First-principles data

## monoclinic InGaAlBSb4 in Pm
LAK results
DOS near E_F (about ±0.4 eV): 0.051 states/eV per atom

## tetragonal ScIn3 in I4/mmm
HSE06 results
calculated band-gap energy: 0.00 eV

## PdPtH6 in R-3, +1.6% biaxial strain in the (10-10) plane, other dimensions held
r2SCAN results
mean nearest-neighbour (NN) spacing: 1.682 Å
minimum distance from Pd to its nearest neighbors: 1.720 Å
maximum first-shell bond length around palladium: 1.726 Å

## cubic TiCu3 in Pm-3m, cell parameters taken from TiPd3
EAM (force field) results
remark: without LO-TO splitting
highest Γ-point phonon frequency: 200 cm-1

## InGaSTe in Pmn21
PBEsol results
ΔH_f: -0.37 eV per atom

## LaPdZnPb2 in I-4m2
OFR2 results
atomic volume: 24.1 Å³/atom

## tetragonal Ti4CuAl3 in P4/mmm
r2SCAN results
DOS near E_F (about ±0.2 eV): 0.737 states/eV per atom

## rhombohedral EuOH in R-3m, -4.5% (0001) biaxial strain, out-of-plane dimension fixed
r2SCAN results
min. optical phonon freq. at Γ (imag. as negative): 103.3 cm-1

## trigonal NbMoSeTe3 in P3m1, +3% (0001) biaxial strain, out-of-plane dimension fixed
N12-SX results
largest single-site spin moment (m_max): 0.388 μ_B

## orthorhombic AgC4N3 in Ima2
sX-LDA results
calculated band-gap energy: 4.46 eV

## Cu3AsS4 in Pmn21, +1% biaxial strain in the (100) plane
HSE12s results
calculated band-gap energy: 1.66 eV
lab value: unstrained Cu3AsS4 (Pmn21): band gap 1.24 eV

## monoclinic Lu2C3N6 in C2/m
r2SCAN results
atomic volume: 12.0 Å³/atom
lab value: Lu2C3N6 (R32): volume 15.16 Å³/atom (293 K, diffraction)

## SrMg2Ag4 in I4/mmm
vdW-DF2 results
ΔH_f: -0.34 eV per atom

## rhombohedral Ba2CaZn3O3S3 in R3, (0001)-plane biaxial strain: -4.5%
r2SCAN results
strain along the (0001) plane normal: 4.228 %

## rhombohedral Ba2Mg3Al in R-3m
SevenNet-0 (machine-learned potential) results
min. optical phonon freq. at Γ (imag. as negative): 68.41 cm-1

## Ba2SrCu3O6 in C2/m, +2.4% biaxial strain in the (100) plane
PET-OMAD-S (machine-learned potential) results
atomic volume: 14.6 Å³/atom